| compound | symmetry | case | experiment | functional | remark | result |
|---|---|---|---|---|---|---|
| W2O5 | Cmmm, orthorhombic | (001) plane strained biaxially by +0.5% | - | optB88-vdW | - | calculated band gap 0.00 eV |
| Pb4BeS4Se | Cm | - | - | PET-OMat-S (machine-learned potential) | - | formation energy -0.53 eV per atom |
| ordered Sn0.75Ge0.25O2 | Immm, orthorhombic | - | - | DFT (r2SCAN) | - | calculated band gap 1.31 eV |
| Zn4VN4 | P-43m | at 10 GPa | - | WC | - | net magnetic moment 0.10 μB per atom |
| GdIr4As6 | C2/c, monoclinic | - | - | PBE+U | - | largest spin moment on one atom 6.890 μB |
| MnCuAlSn | P4mm | +3.6% biaxial strain in the (001) plane, other dimensions held | - | DFT-PBEsol | - | calculated band gap 0.00 eV |
| RuBi2 | Pnnm, orthorhombic | - | - | rev-vdW-DF2 | - | elastic Debye temperature 245.0 K |
| SnPb4C3Ge2 | P3m1, trigonal | - | - | PET-MAD-S 1.6 (machine-learned potential) | without LO-TO splitting | highest zone-center phonon frequency 544 cm⁻¹ |
| LaCrPb | P6_3/mmc, hexagonal | - | - | DFT-PBE | - | largest spin moment on one atom 3.720 μB |
| Mg2Bi | P6/mmm | - | - | PBE+D3(BJ)+SOC | doubtful: it includes the strain energy of another functional's geometry | formation energy 0.06 eV per atom |
| rutile GeO2 | P4_2/mnm, tetragonal | relaxed from the Pnnm structure | volume 9.23 Å³/atom (diffraction) | DFT-PBEsol | - | volume 9.4 Å³ per atom |
| Lu2InGaO6 | R3, rhombohedral | - | - | DFT-PBEsol | - | volume 12.4 Å³ per atom |